DFT results

## orthorhombic Nb₂CSi in Pmmn, at 16 GPa
PBE results
volume per atom: 13.3 Å^3/atom

## tetragonal In₂AlNSb₂ in I-4m2, -3% (001) biaxial strain
PBEsol results
volume per atom: 25.1 Å^3/atom

## Dion–Jacobson layered perovskite CsLaNb₂O₇, -2% uniaxial strain parallel to [100]
PET-MAD-S 1.6 (machine-learned potential) results
volume per atom: 15.5 Å^3/atom
experimental value: unstrained CsLaNb2O7 (P4/mmm): volume 15.49 Å³/atom (296 K, diffraction)

## trigonal In₂AlSb₃ in P3m1, -2% uniaxial strain parallel to [11-20]
PBE results
volume per atom: 34.4 Å^3/atom

## trigonal Al₄Se₃S in P3m1
SevenNet-0+D3(BJ) (machine-learned potential) results
volume per atom: 24.0 Å^3/atom

## trigonal Nb₂Mo₂SSe₇ in P3m1, -1% (0001) biaxial strain
PBE+D3(BJ) results
volume per atom: 19.8 Å^3/atom

## tetragonal Cs₂Pb₂Cl₃Br₃ in P-4m2
PET-OMAD-S (machine-learned potential) results
volume per atom: 38.1 Å^3/atom

## orthorhombic bismuth niobate in Cmmm, at 8 GPa
PBEsol results
volume per atom: 13.3 Å^3/atom
experimental value: BiNbO4 (P-1) at ambient pressure: volume 13.55 Å³/atom (diffraction)

## trigonal WTiS₃Se in P3m1, at 3 GPa
GFN1-xTB (tight binding) results
volume per atom: 16.3 Å^3/atom

## tetragonal RuNiCu₂ in P4/mmm, at 6 GPa
revPBE results
volume per atom: 12.1 Å^3/atom

## tetragonal HfZrSi₂O₈ in I-4m2, -0.8% (001) biaxial strain
PET-MAD-S 1.6 (machine-learned potential) results
volume per atom: 10.7 Å^3/atom

## B1-molybdenum mononitride
PBE results
volume per atom: 10.2 Å^3/atom
experimental value: MoN (P63mc): volume 10.01 Å³/atom (diffraction)

## trigonal Cd₅HgTe₆ in P3m1
MACE-MPA-0 (machine-learned potential) results
volume per atom: 36.9 Å^3/atom

## rhombohedral AlMoC₂ in R-3m, at 9 GPa
PET-MAD-S 1.6 (machine-learned potential) results
volume per atom: 9.5 Å^3/atom

## trigonal Ti₂Pt₂SSe₇ in P3m1
GFN1-xTB (tight binding) results
remark: doubtful: it relaxed to a cell whose proportions differ from the given one's by over 8%
volume per atom: 18.6 Å^3/atom

## Pt in Fm-3m
LDA results
volume per atom: 14.7 Å^3/atom
experimental value: volume 15.09 Å³/atom (diffraction)